DFT results

When Ba2MoO4 [I4/mmm] is calculated with r2SCAN, the energy of formation is -2.72 eV/atom.
When Ti5Sn3 [P63/mcm] is calculated with r2SCAN, the volume is 19.0 Å³/atom. In experiments on it, the volume is 19.13 Å³/atom (diffraction).
When Cu2MoO5 [C2/m] is calculated with r2SCAN+U, the bulk modulus is 64 GPa.
When Mg2GeSiP4 [I-4] is calculated with phonons at Γ and the response to a field (r2SCAN), the static permittivity, as AMSET was given it is 10.4 and the polar phonon's effective energy is 51 meV.
We ran r2SCAN on Sn8Te7Se [R3m] and found that its density is 6.16 g/cm³, its energy above competing phases is 9 meV/atom and its cohesive energy is 3.06 eV/atom.
We ran r2SCAN on Sm4IrTl [F-43m] and found that its volume is 28.1 Å³/atom.
We ran r2SCAN+rVV10 on a (001)-oriented surface of Bi2Te3O8(TeO3) [P21/c] and found that its surface energy is 0.44 J/m2.
We ran HSE06 on ZnGa2GeN4 [Pmn21] and found that its calculated least direct gap is 3.24 eV. Measurements on ZnGa2GeN4 (alloy, P63mc) find a band gap of 3.02 eV.
When Nb2Ni3Se8 [Pbam] is calculated with derived from AMSET without the carriers' screening of phonons (r2SCAN's bands fitted to HSE06's, with spin-orbit coupling), and from the phonons' Boltzmann equation (r2SCAN), the peak figure of merit with holes at 300 K for the calculated lattice is 0.1055.
We ran rev-vdW-DF2 on Na2AuBi [Cmcm] and found that its energy of formation is -0.37 eV/atom.
When BaTa4O6 [P4/mmm] is calculated with r2SCANh, the volume is 12.9 Å³/atom.
When LiFe6Ge6 [P6/mmm] is calculated with r2SCAN, the bulk modulus is 125 GPa.
When orthorhombic calcium hafnium oxide [Pnma] is calculated with r2SCANh (remark: without LO-TO splitting), the top optical phonon is 803 cm-1.
We ran r2SCAN on NaScHfO4 [Pmc21] and found that its density is 6.11 g/cm³, its energy above competing phases is 10 meV/atom and its cohesive energy is 6.66 eV/atom.
We ran r2SCAN on Ga2AlN3 [Imm2] and found that its lattice thermal conductivity in r2SCAN at 300 K in the best direction is 149.62 W/(m K).
We ran harmonic phonons in HSE06 (as a correction to r2SCAN's) on Sr6ScGa(BO3)6 [R-3] and found that its mean phonon frequency by HSE06 is 481 cm⁻¹, its zero-point energy by HSE06 is 89.4 meV per atom, its lowest phonon among the waves that double the cell (negative if imaginary) by HSE06 is 67 cm⁻¹, its top of the phonon spectrum by HSE06 is 1381 cm⁻¹, its root-mean-square displacement of Sr along one axis at 0 K by HSE06 is 0.0404 Å and its mean force constant of Sr by HSE06 is 113.6 N/m.
When PbBi2Se4 [R-3m] is calculated with perturbation theory (r2SCAN), the electronic permittivity, as AMSET was given it is 16.0.
When CdInSbTe [R3m] is calculated with HSEsol (remark: without LO-TO splitting), the top optical phonon is 187 cm-1.
We ran r2SCAN+U on Ba4Cu2O7 [C2/m] and found that its density is 5.54 g/cm³ and its energy above competing phases is 108 meV/atom.
We ran Boltzmann equation in PET-MAD, on a structure that the potential relaxed and DFT didn't on orthorhombic MgSiN2 [Pna21] (temperature: 300, grain: 1000) and found that its share of the lattice thermal conductivity that is tunnelling between modes at 300 K by the Boltzmann equation in a learned potential is 0.66 %, its share of the heat-carrying phonons' scattering that is by four-phonon collisions at 300 K by the Boltzmann equation in a learned potential is 2.2 %, its free path beyond which half of the heat is carried at 300 K by the Boltzmann equation in a learned potential is 189.0 nm, its lattice thermal conductivity along a at 300 K by the Boltzmann equation in a learned potential is 47.49 W/(m K), its lattice thermal conductivity along b at 300 K by the Boltzmann equation in a learned potential is 51.35 W/(m K) and its lattice thermal conductivity along c at 300 K by the Boltzmann equation in a learned potential is 51.77 W/(m K). Measurements on MgSiN2 (Pna21) find a thermal conductivity of 23 W/(m K) (ceramic, 300 K) and a thermal conductivity of 21.9 W/(m K) (ceramic).
When Sc5Si6 [Cmmm] is calculated with r2SCAN, the mean ε2 of the transitions between bands from 800 to 2500 nm is 27.9, the mean absorption of a small sphere in water from 700 to 1350 nm is 5.5 μm² per μm³ and the mean absorption of a small sphere in water from 400 to 700 nm is 14.5 μm² per μm³.
When Cd4TeS3 [I-42m] is calculated with r2SCAN+rVV10, the net moment is 0.00 μB/atom.
When Ti2SnO6 [P-31m] is calculated with HSE06, the energy of formation is -2.64 eV/atom.
When La2InTe [R-3m] is calculated with derived from first-order quasi-harmonic phonons in HSE06 (with r2SCAN's k-mesh correction), the thermoelastic relaxation strength at 300 K by HSE06 is 10.77 parts per thousand.
When CaZn2As2 [P-3m1] (carriers: electrons) is calculated with HSE06, the least vertical distance from the electrons' band to the next, near its edge, in HSE06, up to 5 eV is 0.53 eV.
We ran r2SCAN+rVV10 on Li2MgBr4 [Cmmm] and found that its volume is 23.0 Å³/atom.
When a (110)-oriented surface of pyrochlore lutetium stannate is calculated with r2SCAN, the surface energy is 2.03 J/m2.
When CuZn2(AsO4)2 [P-1] is calculated with r2SCAN+U, the energy of formation is -1.49 eV/atom.
We ran r2SCAN on Al2BiP [I-42d] and found that its net moment is 0.00 μB/atom.
When Sc2NiGe [P21/m] is calculated with PBEsol, the energy of formation is -0.74 eV/atom.
When a (110)-oriented surface of Ta5Re3 [Im-3m] is calculated with r2SCAN, the surface energy is 3.21 J/m2.
We ran r2SCAN on Li4OsH6 [R-3c] and found that its density is 3.81 g/cm³, its energy above competing phases is -61 meV/atom and its cohesive energy is 3.05 eV/atom.